Calculated properties

GaTb₃Te₂ [#12], temperature: 300 by HSE06 (remark: without scattering by electrons; metallic, and in good metals electrons carry most of the heat; the lattice part leaves out scattering by electrons, so may be too high) => lattice thermal conductivity in its best direction at 300 K by the Boltzmann equation in HSE06 9.15 W/(m K), mean lattice thermal conductivity with one isotope of each element at 300 K by the Boltzmann equation in HSE06 8.46 W/(m K), lattice thermal conductivity along a at 300 K by the Boltzmann equation in HSE06 9.07 W/(m K), lattice thermal conductivity along b at 300 K by the Boltzmann equation in HSE06 7.73 W/(m K), lattice thermal conductivity along c at 300 K by the Boltzmann equation in HSE06 8.56 W/(m K)
Ga₂Si₂O₇ [#14] by HSE06 => lattice thermal conductivity in its best direction at 300 K by the Boltzmann equation in HSE06 11.01 W/(m K)
aluminium orthovanadate (AlVO₄) [#2], temperature: 300 by HSE06 => lattice thermal conductivity in its best direction at 300 K by the Boltzmann equation in HSE06 9.66 W/(m K), mean lattice thermal conductivity with one isotope of each element at 300 K by the Boltzmann equation in HSE06 8.45 W/(m K), share of the heat-carrying phonons' scattering that is by four-phonon collisions at 300 K by the Boltzmann equation in HSE06 6.0 %, free path beyond which half of the heat is carried at 300 K by the Boltzmann equation in HSE06 74.4 nm, lattice thermal conductivity along a at 300 K by the Boltzmann equation in HSE06 9.25 W/(m K), lattice thermal conductivity along b at 300 K by the Boltzmann equation in HSE06 8.52 W/(m K)
diyttrium tritelluride (Y₂Te₃) [#70] by HSE06 => lattice thermal conductivity in its best direction at 300 K by the Boltzmann equation in HSE06 2.64 W/(m K), rise in the lattice thermal conductivity in HSE06 at 300 K with one isotope of each element 0.9 %
sulvanite copper niobium sulfide [#215], temperature: 300 by HSE06 => lattice thermal conductivity in its best direction at 300 K by the Boltzmann equation in HSE06 3.90 W/(m K), mean lattice thermal conductivity with one isotope of each element at 300 K by the Boltzmann equation in HSE06 3.92 W/(m K), share of the heat-carrying phonons' scattering that is by four-phonon collisions at 300 K by the Boltzmann equation in HSE06 9.6 %, free path beyond which half of the heat is carried at 300 K by the Boltzmann equation in HSE06 61.0 nm, lattice thermal conductivity along a at 300 K by the Boltzmann equation in HSE06 3.90 W/(m K), lattice thermal conductivity along b at 300 K by the Boltzmann equation in HSE06 3.90 W/(m K); vs observed: thermal conductivity 2.71 W/(m K) (polycrystal, 323 K, laser flash)
CdAlSbSe [R3m] by HSE06 => lattice thermal conductivity in its best direction at 300 K by the Boltzmann equation in HSE06 9.53 W/(m K)
Pb₃GeO₅ [#4] by HSE06 => lattice thermal conductivity in its best direction at 300 K by the Boltzmann equation in HSE06 0.88 W/(m K)
spinel cobalt manganite, temperature: 300 by HSE06 (remark: without scattering by spins) => lattice thermal conductivity in its best direction at 300 K by the Boltzmann equation in HSE06 22.30 W/(m K), mean lattice thermal conductivity with one isotope of each element at 300 K by the Boltzmann equation in HSE06 18.99 W/(m K), lattice thermal conductivity along a at 300 K by the Boltzmann equation in HSE06 22.30 W/(m K), lattice thermal conductivity along b at 300 K by the Boltzmann equation in HSE06 22.30 W/(m K), lattice thermal conductivity along c at 300 K by the Boltzmann equation in HSE06 12.35 W/(m K)
Cd3BeS4 [I-42m] by HSE06 => lattice thermal conductivity in its best direction at 300 K by the Boltzmann equation in HSE06 7.66 W/(m K)
ilmenite-type ZnTiO3 [R-3] by HSE06 => lattice thermal conductivity in its best direction at 300 K by the Boltzmann equation in HSE06 5.99 W/(m K)
Ruddlesden–Popper Ti₂Sr₃O₇ [#139] by HSE06 => lattice thermal conductivity in its best direction at 300 K by the Boltzmann equation in HSE06 5.34 W/(m K)
MgZnS2 [Pna21], temperature: 300 by HSE06 => lattice thermal conductivity in its best direction at 300 K by the Boltzmann equation in HSE06 13.33 W/(m K), mean lattice thermal conductivity with one isotope of each element at 300 K by the Boltzmann equation in HSE06 13.17 W/(m K), share of the heat-carrying phonons' scattering that is by four-phonon collisions at 300 K by the Boltzmann equation in HSE06 8.5 %, free path beyond which half of the heat is carried at 300 K by the Boltzmann equation in HSE06 170.6 nm, lattice thermal conductivity along a at 300 K by the Boltzmann equation in HSE06 12.20 W/(m K), lattice thermal conductivity along b at 300 K by the Boltzmann equation in HSE06 12.69 W/(m K)